fluorite HfO$_2$, at a pressure of 6 GPa
functional: DFT-PBE
volume: 10.8 Å³ per atom
experiment: HfO2 (Fm-3m) at ambient pressure: volume = 11.15 Å³/atom (diffraction)

Sb3B5N8 [P3m1]
functional: r2SCAN+D3(BJ)
volume: 11.7 Å³ per atom

monoclinic AlGaO$_3$ [Cm], +1.5% isotropic strain within the (100) plane
functional: DFT-PBEsol
volume: 10.1 Å³ per atom

tetragonal ZnSe [P4$_2$/mnm]
functional: DFT-PBEsol
volume: 23.6 Å³ per atom
experiment: ZnSe (F-43m): volume = 22.76 Å³/atom (diffraction)

GdCuSb2 [P4/nmm]
functional: CHGNet 0.3.0 (machine-learned potential)
volume: 23.3 Å³ per atom

orthorhombic SnIn$_3$Au$_4$ [Pmm2], -1.2% uniaxial deformation along [001]
functional: DFT-PBE
volume: 22.1 Å³ per atom

tetragonal TiZrBa$_2$O$_6$ [P4mm]
functional: DFT-PBEsol
volume: 13.6 Å³ per atom

tetragonal Co$_2$La$_2$O$_3$Se$_2$ [I4/mmm], ferromagnetic (101) sheets with alternating magnetization
functional: DFT-PBEsol
volume: 15.4 Å³ per atom
experiment: Co2La2O3Se2 (I4/mmm): volume = 16.73 Å³/atom (10 K, diffraction)

fcc Ag
functional: GFN1-xTB (tight binding)
volume: 18.9 Å³ per atom
experiment: volume = 17.06 Å³/atom (diffraction)

ZrMoS4 [P2/m]
functional: rVV10
volume: 20.4 Å³ per atom

CuPt-ordered Ga$_2$PAs
functional: GFN1-xTB (tight binding)
volume: 23.2 Å³ per atom

PbZrO3 [P4mm]
functional: MACE-MPA-0 (machine-learned potential)
volume: 15.2 Å³ per atom
experiment: PbZrO3 (Pbam): volume = 14.25 Å³/atom (300 K, diffraction)

monoclinic GaMnSe$_2$Cl [P2/m]
functional: DFT-PBEsol
remark: not the ground state
volume: 22.1 Å³ per atom

SbAs [R3m]
functional: SevenNet-0 (machine-learned potential)
volume: 26.7 Å³ per atom
experiment: SbAs (R-3m): volume = 25.35 Å³/atom (diffraction)

lonsdaleite (C) [P6$_3$/mmc]
functional: PET-OMat-S (machine-learned potential)
volume: 5.7 Å³ per atom
experiment: volume = 5.66 Å³/atom (diffraction)

tetragonal ZrHfC$_2$ [P4/mmm], -3.6% uniaxial deformation along [001]
functional: DFT-PBEsol
volume: 12.2 Å³ per atom

monoclinic MoTaS$_4$ [Cm], +0.75% isotropic strain within the (100) plane
functional: DFT (LDA)
volume: 17.3 Å³ per atom

rhombohedral Si$_7$C$_4$Ge$_3$ [R3m], at a pressure of 0.5 GPa
functional: GFN1-xTB (tight binding)
volume: 16.2 Å³ per atom

monoclinic Nb$_2$AsP [Cc]
functional: MACE-MPA-0 (machine-learned potential)
volume: 16.5 Å³ per atom

Al8P7As [R3m], +1.5% biaxial strain in the (0001) plane
functional: PET-OMAD-S (machine-learned potential)
volume: 21.2 Å³ per atom

3C-SiC, -1.2% uniaxial deformation along [001]
functional: DFT-PBEsol
volume: 10.3 Å³ per atom
experiment: unstrained SiC (F-43m): volume = 10.35 Å³/atom (diffraction)

tetragonal Ni$_4$Fe$_3$Mn [I4/mmm], +1.5% uniaxial deformation along [001]
functional: MEAM (force field)
volume: 11.6 Å³ per atom

alpha-MoB$_2$ [P6/mmm]
functional: PET-OMat-S (machine-learned potential)
volume: 8.8 Å³ per atom
experiment: volume = 8.36 Å³/atom (diffraction)

trigonal Nb$_3$Se$_2$Te$_4$ [P3m1]
functional: PBE+D3(BJ)
volume: 23.7 Å³ per atom